- Rh₆CoNiAl₈ (I4/mmm), -1.5% biaxial strain in the (001) plane: DFT (r2SCAN) atomic volume 13 Å³/atom
- SrBi2O6 (P-31m), at 5 GPa: DFT (r2SCAN) atomic volume 15 Å³/atom; vs experiment: SrBi2O6 (P-31m) at ambient pressure: volume 15.77 Å³/atom (diffraction)
- BaCaMg4As4 (Cmme): DFT (PBEsol) atomic volume 24 Å³/atom
- BaCa₃Rh₆Cu₂ (R3m), -3.6% uniaxial strain along [0001], other dimensions held: optB88-vdW DOS near EF (about ±0.4 eV) 0.896 states/eV per atom